Calculated properties

* Ta<sub>2</sub>Co (space group No. 140), biaxial ε<sub>∥</sub> = -1%, (110) plane: PBEsol+DMFT computed band gap 0.00 eV; vs experimental value: unstrained Ta2Co (C16, I4/mcm): band gap 0 eV (a metal, no gap)
* LuScSi (space group No. 139): MACE-MPA-0 (machine-learned potential) G<sub>VRH</sub> 48.62 GPa, polycrystalline Young's modulus (Hill) 119.8 GPa, elastic stiffness constant C<sub>11</sub> 121.0 GPa, elastic stiffness constant C<sub>12</sub> 59.18 GPa, elastic stiffness constant C<sub>13</sub> 35.97 GPa, elastic stiffness constant C<sub>33</sub> 166.6 GPa
* ZnCd<sub>2</sub>S<sub>2</sub>Se (space group No. 1): PET-OMAD-S (machine-learned potential) volume 21.2 Å3/atom
* HfW<sub>2</sub>O<sub>8</sub> (space group No. 164): N12 computed band gap 3.75 eV
* Zn<sub>2</sub>SO (space group No. 6): GGA-PBEsol (remark: doubtful) static dielectric constant ε<sub>0</sub> 10.6
* ZrS<sub>3</sub> (space group No. 11), +1.5% uniaxial strain parallel to [100]: HSE06+D3(BJ) computed minimum direct band gap 1.995 eV, strain energy per atom 1.507 meV atom⁻¹, uniaxial stress (tension positive) 1.692 GPa; vs experimental value: unstrained ZrS3 (ZrSe3 type, P21/m): smallest direct gap 2.57 eV (single crystal, E perpendicular to b, optical absorption)
* MnRh<sub>2</sub>Al<sub>3</sub> (space group No. 123), biaxial ε<sub>∥</sub> = +1.5%, (001) plane: LDA magnetization M 0.24 μB/atom
* Cd<sub>5</sub>ZnSe<sub>2</sub>Te<sub>4</sub> (space group No. 156): r²SCAN reciprocal of the direction-averaged inverse hole effective mass 0.256 m_e
* Ag2Hg2Sc2TeS5 (space group P1): r²SCAN enthalpy of formation -0.88 eV/atom
* ZnTe, +2.4% uniaxial strain parallel to [001]: PBEsol+D3(BJ) volume 27.1 Å3/atom; vs experimental value: unstrained ZnTe (F-43m): volume 28.22 Å³/atom (diffraction)
* Hg<sub>4</sub>CdSe<sub>2</sub>Te<sub>3</sub> (space group No. 44), biaxial ε<sub>∥</sub> = +1%, (010) plane: r²SCAN frequency of the lowest Γ-point optical mode (negative values denote imaginary frequencies) 13.64 cm^-1
* Ag<sub>2</sub>ZnPbS<sub>4</sub> (space group No. 82), biaxial ε<sub>∥</sub> = -1.5%, (001) plane: r²SCAN frequency of the lowest Γ-point optical mode (negative values denote imaginary frequencies) 30.16 cm^-1
* LiZrPtIn (space group No. 216): r²SCAN volume 17.2 Å3/atom
* V<sub>6</sub>ZnAu (space group No. 200): LDA+SOC magnetization M 0.15 μB/atom
* Mn2AlGe (space group I4mm), on the lattice of Mn2GaGe: HSE12s (remark: doubtful: it relaxed to a cell whose proportions differ from the given one's by over 8%) computed band gap 0.00 eV
* RbScS<sub>2</sub>O<sub>8</sub> (space group No. 164): SevenNet-0 (machine-learned potential) frequency of the lowest Γ-point optical mode (negative values denote imaginary frequencies) -51.12 cm^-1